| crystal | symmetry | case | method | remark | result | expt. |
|---|---|---|---|---|---|---|
| Pt4S2SeTe5 | No. 156 | - | rev-vdW-DF2 | - | density of states within about 0.4 eV of the Fermi level 0.511 states/eV per atom | - |
| 2H-CuAlO2 | P63/mmc | +1.2% biaxial strain in the (0001) plane | PBEsol+D3(BJ) | - | volume 9.9 Å³/atom | unstrained CuAlO2 (P63/mmc): volume = 9.99 Å³/atom (diffraction) |
| MgGeSi2N4 | No. 82 | - | PBEsol | - | lattice constant a 4.828 Å; lattice constant c 7.810 Å; density 3.815 g/cm³; mean distance to the nearest neighbour 1.869 Å | - |
| Si7Ge | P-43m | - | PET-MAD-S 1.6 (machine-learned potential) | - | shear modulus (Hill average) 54.12 GPa; Young's modulus (Hill average) 133.9 GPa; elastic constant C11 137.6 GPa; elastic constant C12 58.40 GPa; elastic constant C44 66.75 GPa; Poisson's ratio (Hill average) 0.237 | - |
| GaVGe2 | R3m | - | revPBE | - | density of states within about 0.2 eV of the Fermi level 0.703 states/eV per atom; mean Fermi velocity 4.305 10⁵ m/s | - |
| bcc elemental bismuth | - | - | r²SCAN | - | bulk modulus 55 GPa | Bi (R-3m): bulk modulus = 31.6 GPa |
| RbMgInP2 | No. 115 | - | PET-MAD-S 1.6 (machine-learned potential) | - | elastic constant C44 3.76 GPa | - |
| HfSn3O8 | C2/m | +0.8% biaxial strain in the (001) plane | HSE06@PBE | - | calculated smallest direct gap 3.630 eV | - |
| MgPdF4 | Cmmm | - | LDA | - | density of states within about 0.2 eV of the Fermi level 0.879 states/eV per atom | - |
| SnSiS2Se2 | - | ultrathin sheet | PBEsol | - | mean distance to the nearest neighbour 2.426 Å; height between the outermost atoms 2.954 Å; lattice constant a 3.533 Å; lattice constant b 6.196 Å; mean distance from the Si site to its 6 nearest neighbours 2.424 Å | - |
| Pd3PtGe2Si2 | No. 6 | - | AM05 | - | density of states within about 0.2 eV of the Fermi level 0.290 states/eV per atom | - |
| CdZnSe2 | P3m1 | at 6 GPa | PBE+D3(BJ) | without LO-TO splitting | highest zone-center phonon frequency 245 cm-1 | - |
| Al5BN6 | No. 156 | - | HSEsol | - | calculated band gap 5.47 eV | - |
| Re2S3Se | No. 8 | - | PBE+D3(BJ) | - | density 8.500 g/cm³; mean distance to the nearest neighbour 2.406 Å; lattice constant a 12.39 Å; lattice constant b 3.045 Å; lattice constant c 5.751 Å; β of the conventional cell 99.63 ° | - |
| Cd5HgZn2Se8 | No. 156 | +1% axial strain in the [0001] direction | Stillinger-Weber (force field) | - | volume 26.5 Å³/atom | - |
| GeSi5 | No. 44 | - | GW (G₀W₀@PBEsol) | - | calculated smallest direct gap 1.519 eV | - |
| SnGeO4 | P21/c | - | PBE | - | hole mass (harmonic mean over directions) 1.508 m_e | - |
| Cs2Cu3MnO4 | No. 72 | - | PBE+U | - | formation energy -1.05 eV/atom | - |
| diantimony tritelluride (Sb2Te3) | - | ultrathin sheet | PBE | - | mean distance to the nearest neighbour 2.929 Å; height between the outermost atoms 6.518 Å; lattice constant a 4.296 Å; lattice constant b 10.78 Å; mean distance from the Te site to its first shell of neighbours 3.099 Å | - |
| zinc-blende copper monochloride | No. 216 | - | revPBE | - | calculated band gap 0.62 eV | band gap = 3.4 eV (direct) |
| Na5CoSO2 | P4/mmm | - | PBE | - | net magnetic moment 0.22 μB/atom | - |
| W3Mo2 | C2/m | +1.6% biaxial strain in the (001) plane | LAK | - | density of states within about 0.2 eV of the Fermi level 0.428 states/eV per atom | - |
| Bi2FeAlO6 | R3 | - | HSE06 | - | largest spin moment on one atom 4.195 μB | - |
| SnWO5 | Pmm2 | at 12 GPa | r²SCAN | - | longest distance from O to its first shell of neighbours 2.079 Å; change in volume -5.837 % | - |
| CoMn | No. 187 | - | optB86b-vdW | - | formation energy -0.02 eV/atom | - |
| CrMo2N3 | P-3m1 | - | LDA | - | volume 9.1 Å³/atom | - |
| LiSbS2 | No. 47 | - | PBE+D3(BJ)+SOC | - | calculated band gap 0.00 eV | - |
| HfTa3C4 | No. 221 | under 7.5 GPa | vdW-DF-cx | - | lowest optical phonon at the zone centre (negative if imaginary) 155.9 cm⁻¹ | - |
| GaAl2As3 | No. 119 | - | PBEsol | - | hole mass (harmonic mean over directions) 0.179 m_e | - |
| wurtzite InP | P63mc | - | PBEsol | - | bulk modulus 68 GPa | InP (zincblende, F-43m): bulk modulus = 71.1 GPa (300 K, derived from measured elastic constants, ultrasonic wave velocity) |
| CdZn5S3Se3 | No. 8 | ε_biax = +3% in the (100) plane | GLLB-SC | - | calculated smallest direct gap 2.357 eV | - |
| L12 Pt3In | - | ε_biax = +1.6% in the (111) plane | r²SCAN | - | density of states at the Fermi level 0.742 states/eV per atom; mean Fermi velocity 4.131 10⁵ m/s | - |